Calculated properties

Fe$_{2}$Pt$_{2}$Pd$_{5}$ [C2/m], ↑↓↑↓ spin stacking of (110) planes
functional: DFT-r2SCAN
net magnetic moment μ: 0.00 μB per atom

Ba2Fe2OSe2Br2 [I4/mmm]
functional: DFT-PBEsol
remark: without LO-TO splitting
top zone-centre optical mode: 251 cm^-1

PuIr$_{3}$B$_{2}$ [P6/mmm], +2.4% equibiaxial strain in (0001)
functional: DFT (LDA)
remark: without LO-TO splitting
top zone-centre optical mode: 654 cm^-1

As$_{4}$Te$_{3}$S$_{3}$ [Cm], -1.2% equibiaxial strain in (001)
functional: HSE06+D3
calculated bandgap: 1.21 eV

Ti$_{3}$C$_{2}$O [C2/m]
functional: DFT-r2SCAN
DOS near E$_{F}$ (about ±0.4 eV): 0.332 states/eV per atom
G$_{VRH}$: 175.3 GPa
isotropic Young's modulus in the Voigt–Reuss–Hill (VRH) scheme: 426.1 GPa
Poisson's ratio ν$_{H}$ in the Hill approximation: 0.215
isotropic aggregate V$_{P}$: 9.757 km s⁻¹
polycrystalline transverse sound velocity: 5.879 km s⁻¹

NiSeO$_{3}$ [Pnma], -3% equibiaxial strain in (001)
functional: r²SCAN+rVV10
remark: not the ground state
orientationally averaged effective hole mass (harmonic average): 1.876 m₀
largest atomic spin magnetic moment: 1.699 Bohr magnetons
observed: unstrained NiSeO3 (Pnma): ordered moment = 2.11 μB (for Ni, 2.3 K, neutron powder diffraction)

HgPbSSe [P2/m], under an applied pressure of 1.5 GPa
functional: DFT-HSE06
calculated bandgap: 0.00 eV

HfTiTa$_{2}$Si$_{8}$ [P2]
functional: PET-OMat-S (machine-learned potential)
remark: without LO-TO splitting
top zone-centre optical mode: 403 cm^-1

LiBSe$_{2}$ [I-42d]
functional: DFT-r2SCAN
heat of formation: -0.68 eV atom⁻¹

ZrSnTe$_{4}$ [Cmc2$_{1}$], +2.25% [010] uniaxial strain, lateral dimensions fixed
functional: HSE06+D3
calculated minimum direct band gap: 0.870 eV

PtPd$_{2}$Cu$_{9}$ [I4/mmm], I4/mmm configuration, 56% heteroatomic pairs
functional: DFT-PBEsol
heat of formation: -0.11 eV atom⁻¹

Co$_{6}$Fe$_{3}$Al$_{2}$In [Immm], -2.25% axial strain in the [100] direction
functional: DFT-r2SCAN
atomic volume: 11.8 Å³/atom

Sb$_{2}$Te$_{3}$ [R-3m], -0.75% equibiaxial strain in (10-10)
functional: r²SCAN+D3(BJ)
lattice parameter c: 58.46 Å
density: 6.640 g/cm3
nearest-neighbor distance averaged over all atoms: 3.010 Å
shortest Sb–neighbor distance in the first coordination shell: 2.971 Å
longest Sb–neighbour distance in the first coordination sphere: 3.185 Å
out-of-plane strain ε$_{⊥}$ for the (10-10) orientation: 1.161 %
observed: unstrained Sb2Te3 (rhombohedral, R-3m): density = 6.5 g/cm³

CaMgZn$_{2}$Al$_{2}$ [P-3m1]
functional: SevenNet-0 (machine-learned potential)
C$_{44}$: 16.51 GPa
Poisson's ratio ν$_{H}$ in the Hill approximation: 0.321
isotropic aggregate V$_{P}$: 4.606 km s⁻¹
polycrystalline transverse sound velocity: 2.366 km s⁻¹
Θ$_{D}$ (elastic): 290.0 K

C$_{3}$H$_{5}$NS$_{2}$ [P-1]
functional: DD-RSH-CAM
calculated bandgap: 5.38 eV

BaCa$_{5}$O$_{6}$ [C2/m], +1.5% equibiaxial strain in (001)
functional: DFT-HSE06
calculated minimum direct band gap: 4.892 eV
E(ε) − E(0): 4.062 meV atom⁻¹
avg. in-plane stress (+ = tension): 3.102 GPa

RbKAgAs [P2$_{1}$/m]
functional: PET-OMat-S (machine-learned potential)
heat of formation: -0.38 eV atom⁻¹

ZnIn4P4Se [R3m], +2.4% biaxial strain in the (0001) plane
functional: revTPSS
calculated bandgap: 0.53 eV

CdSnSTe [P2/m]
functional: DFT-PBEsol
DOS near E$_{F}$ (about ±0.2 eV): 0.197 states/eV per atom

WPt$_{7}$ [Fm-3m]
functional: rVV10
heat of formation: -0.06 eV atom⁻¹

Cs$_{2}$ScI$_{5}$ [P4/mmm], +1.5% [001] uniaxial strain, lateral dimensions fixed
functional: MS-PBEl
calculated bandgap: 2.45 eV

MgZnSe$_{2}$ [Pmn2$_{1}$]
functional: DFT-r2SCAN
energy per atom referenced to the Pmc21 atomic arrangement: 0.073 meV atom⁻¹

Sn$_{2}$PtS$_{6}$ [P-3m1]
functional: HSE06+D3(BJ)
electron effective mass m*: 0.42 m₀

Zr$_{2}$Br$_{5}$Cl [Amm2]
functional: rVV10
remark: without LO-TO splitting
top zone-centre optical mode: 291 cm^-1

Nb$_{5}$Te$_{4}$ [I4/m], +1% axial strain in the [001] direction
functional: DFT-r2SCAN
atomic volume: 22.2 Å³/atom
observed: unstrained Nb5Te4 (I4/m): volume = 21.63 Å³/atom (diffraction)

CaSnO$_{3}$ [I4/mcm]
functional: AM05
heat of formation: -2.26 eV atom⁻¹

Hg$_{3}$Zn$_{3}$SeTe$_{5}$ [P3m1]
functional: PET-MAD-S 1.6 (machine-learned potential)
B$_{0}$: 44 GPa

Zr$_{2}$Pt$_{2}$Te$_{3}$Se$_{5}$ [Pm], -0.8% axial strain in the [010] direction
functional: BEEF-vdW
E(ε) − E(0): 0.502 meV atom⁻¹
axial stress under uniaxial loading (tensile positive): -0.667 GPa

TaVPd$_{10}$ [C2/m]
functional: DFT-PBEsol
heat of formation: -0.32 eV atom⁻¹

AgSbTe2 [Cmmm]
functional: DFT-r2SCAN
DOS near E$_{F}$ (about ±0.2 eV): 0.393 states/eV per atom
average v$_{F}$: 7.939 10⁵ m/s

MnNi$_{5}$ [Cmmm]
functional: DFT (LDA)
calculated bandgap: 0.00 eV

HBr phase III
functional: r²SCAN+D3(BJ)
lattice constant b: 5.245 Å
density: 3.059 g/cm3
nearest-neighbor distance averaged over all atoms: 1.450 Å
shortest Br–neighbor distance in the first coordination shell: 1.450 Å
longest Br–neighbour distance in the first coordination sphere: 1.450 Å
observed: a = 6.12, b = 5.44, c = 5.614 Å (diffraction, on the paper's own axes); HBr (cubic, Fm-3m): density = 2.78 g/cm³ (100 K)